First-principles data

Pb4SnS4Se [R-3m], (0001) plane strained biaxially by -2%; GAM; volume: 28 Å³ per atom
InSn [P4/mmm], uniaxially strained by +1% along [100]; DFT-r2SCAN (remark: doubtful: the k-mesh, or the interpolation on it, may be too coarse); volume: 27 Å³ per atom
CsLi2F3 [Immm]; r2SCAN+SOC; volume: 13 Å³ per atom
Ti2CuAl3 [Pm]; DFT-r2SCAN; volume: 15 Å³ per atom
InAl2N3 [P3m1], uniaxially strained by +3% along [0001]; MACE-MPA-0 (machine-learned potential); volume: 12 Å³ per atom
Hf3ZrN4 [Pmm2]; DFT-r2SCAN; volume: 12 Å³ per atom
Mg2CdO3 [P-3m1]; vdW-DF3-opt1; volume: 11 Å³ per atom
GeRu2O6 [P-31m]; DFT-PBEsol; volume: 10 Å³ per atom
TiPtNiZn [I-4m2], uniaxially strained by -0.75% along [100]; DFT-PBEsol; volume: 13 Å³ per atom
Li2In [Cmcm]; DFT-r2SCAN; volume: 19 Å³ per atom
Ag2ZnPbS4 [I-4]; SevenNet-0 (machine-learned potential); volume: 24 Å³ per atom
Pd4S [P-421c], +1% uniaxial strain along [110]; SevenNet-l3i5 (machine-learned potential); volume: 15 Å³ per atom
PdAu2Zn2 [R-3m]; DFT-HSE06; volume: 16 Å³ per atom
TaCuAl [I4mm]; DFT-PBEsol; volume: 14 Å³ per atom
Al3BN2As2 [Cm]; DFT-PBEsol; volume: 14 Å³ per atom
GaSb, (001) plane strained biaxially by -1%; optB86b-vdW; volume: 29 Å³ per atom
VCu3 [Fm-3m]; DFT-r2SCAN; volume: 12 Å³ per atom
Sc2S3 [R-3]; DFT-r2SCAN; volume: 22 Å³ per atom
InGeSbTe3 [P3m1]; vdW-DF3-opt1; volume: 30 Å³ per atom
CrZrWN3 [P3m1]; DFT-PBEsol; volume: 10 Å³ per atom
L10 CdPt; HSE12; volume: 17 Å³ per atom
Ga4Al2P3As3 [P-4m2], uniaxially strained by +4.5% along [100]; DFT-PBEsol; volume: 22 Å³ per atom
ordered Ga0.75Al0.25P0.5Sb0.5 [Cmm2], uniaxially strained by +4.5% along [001]; BLYP; volume: 28 Å³ per atom
ordered In0.5Ga0.5As0.5Sb0.5 [P4mm], (001) plane strained biaxially by -0.75%; DFT (LDA); volume: 24 Å³ per atom
ordered GeS0.5Se1.25Te0.25 [P3m1]; r2SCAN+rVV10; volume: 23 Å³ per atom
full-Heusler Co2FeAl, uniaxially strained by -1.2% along [001]; SevenNet-l3i5 (machine-learned potential); volume: 12 Å³ per atom
AgYScAl [F-43m]; rSCAN; volume: 22 Å³ per atom
K2FeGeTe4 [I-42m], uniaxially strained by -1% along [001]; DFT-r2SCAN; volume: 33 Å³ per atom
α-TeO2 [P41212], +1.2% uniaxial strain along [100]; DFT-r2SCAN; volume: 15 Å³ per atom [measured: unstrained TeO2 (P41212): volume 14.66 Å³/atom (diffraction)]
Rb2TeBr4I2 [C2/m]; DFT-PBEsol; volume: 37 Å³ per atom
ordered Ba0.5Sr0.5AgP [P-3m1]; DFT-r2SCAN; volume: 25 Å³ per atom
SrPd2GaP [I4mm]; r2SCAN+SOC; volume: 19 Å³ per atom